magnesium scandium sulfide (MgSc₂S₄) (No. 62) by r2SCAN => volume per atom 21.3 A^3/atom [experiment: MgSc2S4 (Fd-3m): volume 21.43 Å³/atom (diffraction)]
iron silicide (FeSi₂) (No. 64) by r2SCAN => volume per atom 12.2 A^3/atom [experiment: volume 12.54 Å³/atom (diffraction)]
Sr₄Au₉Ga₁₃ intermetallic (No. 187) by r2SCAN => volume per atom 20.3 A^3/atom
La₃GaAl₃ intermetallic (No. 12) by r2SCAN => volume per atom 26.8 A^3/atom
TmV6Sn6 (P6/mmm) by r2SCAN => volume per atom 18.3 A^3/atom
DyCu₃Ga₂ intermetallic (No. 191) by r2SCAN => volume per atom 15.6 A^3/atom
rubidium magnesium aluminum fluoride (RbMgAlF₆) (No. 74) by r2SCAN => volume per atom 13.7 A^3/atom
Sc₃ZrFe₈ intermetallic (No. 160) by r2SCAN => volume per atom 14.6 A^3/atom
chromium nickel silicide (CrNi₉Si₂) (No. 123) by r2SCAN => volume per atom 10.6 A^3/atom
manganese tin telluride (MnSnTe₄) (No. 10) by r²SCAN+rVV10 => volume per atom 29.5 A^3/atom
Ni₄Cu₂Al intermetallic (No. 11) by r2SCAN => volume per atom 11.0 A^3/atom
rubidium lead chloride (Rb₂PbCl₆) (No. 225) by r²SCAN+rVV10 => volume per atom 28.9 A^3/atom [experiment: volume 29.46 Å³/atom (diffraction)]
Fe₃P₄O₁₆ (No. 14) by r²SCAN+U => volume per atom 12.3 A^3/atom
mercury uranium chloride (Hg₃UCl₆) (No. 15) by r²SCAN+rVV10 => volume per atom 30.9 A^3/atom
rubidium silver calcium fluoride (Rb₃Ag₂CaF₉) (No. 164) by r2SCAN => volume per atom 16.9 A^3/atom
LaPt5Sn2 (Immm) by r2SCAN => volume per atom 20.0 A^3/atom
CoMnS3 (P-1) by r2SCAN => volume per atom 16.5 A^3/atom
Mo2As3P (Cm) by r2SCAN => volume per atom 16.3 A^3/atom
C₁₂H₉FN₂O (No. 9) by r²SCAN+rVV10 => volume per atom 9.8 A^3/atom
Ca₆Zn₅In intermetallic (No. 65) by r2SCAN => volume per atom 25.1 A^3/atom
SrSeO3 (P21/c) by r²SCAN+rVV10 => volume per atom 15.0 A^3/atom [experiment: SrSeO3 (P21/m): volume 15.29 Å³/atom (295 K, diffraction)]
MnCoYBaO₅ (No. 99) by r²SCAN+U => volume per atom 12.8 A^3/atom
yttrium scandium telluride (Y₆ScTe₈) (No. 225) by r²SCAN+rVV10 => volume per atom 30.3 A^3/atom
Rh₅Sc₂B₂P (No. 127) by r2SCAN => volume per atom 12.9 A^3/atom